DFT results

r2SCAN predicts that β-Ge3N4 (-3% isotropic strain within the (10-10) plane) (remark: without LO-TO splitting) has a maximum zone-center phonon frequency (no LO-TO splitting) of 963 cm⁻¹. When unstrained Ge3N4 (Fd-3m) is measured, the highest zone-centre phonon is 856 cm⁻¹ (powder, Raman spectroscopy).
HSEsol gives Ca3GaO (Pm-3m, no. 221) (-1.6% isotropic strain within the (001) plane) a computed band-gap energy of 0.00 eV.
MACE-MPA-0+D3(BJ) (machine-learned potential) gives LiNbOsGe (F-43m) a bulk modulus B of 244 GPa.
PBEsol gives Al2Cu3Ge (R-3m, no. 166) an electronic density of states near the Fermi level (within about 0.2 eV) of 0.369 states/eV per atom, a free-carrier plasma energy averaged over all directions of 7.201 eV, an ab-plane unscreened plasma frequency of 7.385 eV, an intraband plasma frequency ωp (E ∥ c) of 6.819 eV, an orientation-averaged ρλ product of 8.267 10⁻¹⁶ Ω m² and a ρλ perpendicular to the c-axis of 8.032 10⁻¹⁶ Ω m².
r2SCAN predicts that CaCuGa6 (P4/mmm) has a volume per atom of 18.3 Å³ per atom.
r2SCAN predicts that TiTaWGa (F-43m) (on the lattice of TiTaWAl) (remark: doubtful: the average over energy may be far from the value at the Fermi level itself, and can even change the other way) has an electronic density of states near the Fermi level (within about 0.2 eV) of 0.368 states/eV per atom.
r2SCAN gives Fe5CoTe6 (R-3, no. 148) a magnetic moment per atom of 1.35 μB per atom.
r2SCAN+D3(BJ) predicts that pseudocubic Si3P4 (P-43m) has a volume per atom of 18.3 Å³ per atom.
PET-OMat-S (machine-learned potential) gives La4O (Pm-3m, no. 221) (-0.8% isotropic strain within the (110) plane) (remark: without LO-TO splitting) a maximum zone-center phonon frequency (no LO-TO splitting) of 264 cm⁻¹.
PBEsol predicts that ZnCd5Se6 (P31m, no. 157) has an average lattice thermal conductivity at 300 K of 5.096 W/m·K, a lattice thermal conductivity perpendicular to the c axis at 300 K of 4.912 W/m·K, a lattice thermal conductivity κL along c at 300 K of 5.464 W/m·K and a mean κ_lat of the monoisotopic crystal at T = 300 K of 5.173 W/m·K.
PET-MAD-S 1.6+D3(BJ) (machine-learned potential) predicts that Mg2CdZn2S5 (I-4m2, no. 119) (+3% isotropic strain within the (001) plane) has a volume per atom of 21.9 Å³ per atom.
SevenNet-l3i5+D3(BJ) (machine-learned potential) gives InGaS2 (R3m) (remark: without LO-TO splitting) a maximum zone-center phonon frequency (no LO-TO splitting) of 310 cm⁻¹.
PBEsol gives VTiCN (P2/m, no. 10) a bulk modulus B of 311 GPa.
r2SCAN predicts that Ba6Bi3IBr2 (C2/m, no. 12) has a reciprocal of the direction-averaged inverse hole effective mass of 0.590 m_e.
HSE06 predicts that NaSbO2 (C2/c, no. 15) has a computed band-gap energy of 2.32 eV.
PBEsol+D3(BJ) predicts that Sr2AuO4 (I4/mmm, no. 139) has a lowest ω_opt(Γ) (< 0 if imaginary) of 75.44 cm⁻¹.
PBEsol predicts that AgGa2AsS2 (I-4m2, no. 119) (at a pressure of 1 GPa) has a lowest ω_opt(Γ) (< 0 if imaginary) of 40.71 cm⁻¹.
r2SCAN gives NaTl3Br4 (Cmmm, no. 65) a cell length a of 9.318 Å, a b lattice parameter of 13.05 Å, a c of 4.576 Å, a crystallographic density Dx of 5.704 g/cm^3, a mean distance to the closest neighbouring atom of 3.183 Å and a mean interatomic distance between thallium and its 6 nearest neighbouring atoms of 3.319 Å.
PET-OMat-S (machine-learned potential) gives BC8 Si (+1.5% isotropic strain within the (110) plane) (remark: without LO-TO splitting) a maximum zone-center phonon frequency (no LO-TO splitting) of 439 cm⁻¹. When unstrained Si (diamond, Fd-3m) is measured, the highest zone-centre phonon is 519.5 cm⁻¹ (Raman).
Stillinger-Weber (force field) gives Cd3ZnS3Te (R3m, no. 160) a single-crystal elastic constant C44 of 32.40 GPa, a Poisson's ratio (Voigt–Reuss–Hill average) of 0.267, a polycrystalline P-wave velocity of 4.592 km s⁻¹, a speed of sound (shear waves, polycrystal) of 2.590 km s⁻¹ and a ΘD (elastic) of 290.9 K.
rVV10 predicts that Te2O3F2 (P-1, no. 2) (+1% isotropic strain within the (001) plane) has a volume per atom of 14.8 Å³ per atom.
PBEsol gives CaAgAl6 (P4/mmm, no. 123) (remark: without LO-TO splitting) a maximum zone-center phonon frequency (no LO-TO splitting) of 405 cm⁻¹.
PBEsol predicts that SbAlPAs (Cc, no. 9) has a crystallographic density Dx of 4.835 g/cm^3, a mean distance to the closest neighbouring atom of 2.460 Å, a cell length a of 8.707 Å, a b lattice parameter of 7.794 Å, a c of 6.707 Å and an interaxial angle β in the conventional cell of 129.8 °.
HSE12 predicts that Pb3CdSe4 (C2/m, no. 12) has a computed lowest direct bandgap of 1.497 eV.
BEEF-vdW gives ZrAuAl (P63/mmc) (-3% uniaxial strain along [11-20]) a computed band-gap energy of 0.00 eV.
B1WC predicts that zinc-blende BP (+2% uniaxial deformation along [110], cell otherwise fixed) has a computed band-gap energy of 1.89 eV. Experimentally, unstrained BP (F-43m) has a band gap of 2.1 eV.
r2SCAN+D3(BJ) predicts that Cd4Zn2STe5 (P3m1, no. 156) (remark: doubtful: it includes the strain energy of another functional's geometry) has a ΔEf of -0.51 eV/atom.
PBEsol predicts that LaTaAs (P4/nmm) (remark: doubtful) has an electronic density of states near the Fermi level (within about 0.2 eV) of 0.825 states/eV per atom.
r2SCAN+rVV10 gives Al2PSb (R3m, no. 160) a volume per atom of 24.6 Å³ per atom.
PBEsol gives SrCa3Zn2 (P4mm, no. 99) a single-crystal elastic constant C33 of 35.45 GPa, a single-crystal elastic constant C44 of 16.21 GPa, a free-carrier plasma energy averaged over all directions of 3.819 eV, an ab-plane unscreened plasma frequency of 3.923 eV, an intraband plasma frequency ωp (E ∥ c) of 3.602 eV and an orientation-averaged ρλ product of 17.80 10⁻¹⁶ Ω m².
r2SCAN predicts that Sr2Ru4Ge2AsP (Amm2) has a ΔEf of -0.74 eV/atom.
PBEsol predicts that Be2Sn2PAs3 (C2, no. 5) (+3% isotropic strain within the (001) plane) has an E(ε) − E(0) of 15.40 meV per atom and an average in-plane stress (σxx + σyy)/2 (tensile > 0) of 3.730 GPa.